{"formula": "Ba2Sr2ZnSc2HfO8Te2", "sg": "#119", "case": "N(O)", "xc": "r²SCAN, against HSE06's band edges", "E_A − E_V of the dopant [eV]": 0.27, "distance of the deepest charge transition level from the closer band edge [eV]": 0.27}
{"formula": "CsLa4Zn2GeAsO5(001)", "sg": "#10", "xc": "r2SCAN", "work function Φ [eV]": 1.69}
{"formula": "MgZn2Be2Te5", "sg": "I-4m2", "xc": "r2SCAN", "net magnetic moment μ [μB per atom]": 0.00}
{"formula": "CrRuP", "sg": "#189", "xc": "PBEsol", "heat of formation [eV atom⁻¹]": -0.48}
{"formula": "Ta11TcGe24", "sg": "#21", "xc": "r2SCAN", "mean atomic volume [Å³/atom]": 15.9}
{"formula": "lead(II) oxide", "sg": "#72", "xc": "HSE06", "theoretical minimum direct band gap [eV]": 3.15, "experiment": "PbO (P4/nmm): smallest direct gap 2.84 eV (300 K, optical absorption)"}
{"formula": "Ca7YCr7SiO32", "sg": "#23", "xc": "r²SCAN+U", "heat of formation [eV atom⁻¹]": -2.53}
{"formula": "Ga2VO4(AsO4)", "sg": "P3221", "xc": "r²SCAN+rVV10", "heat of formation [eV atom⁻¹]": -2.00}